Computed values

compound  space group  observed  theory  result
Ruddlesden-Popper strontium orthotitanate  -  electronic permittivity = 4.5 (powder, infrared reflectivity fit)  HSE06+D3  electronic permittivity 4.23
tetragonal potassium superoxide  I4/mmm  formation enthalpy = -284.6 kJ/mol (298 K)  rVV10  formation energy -1.04 eV/atom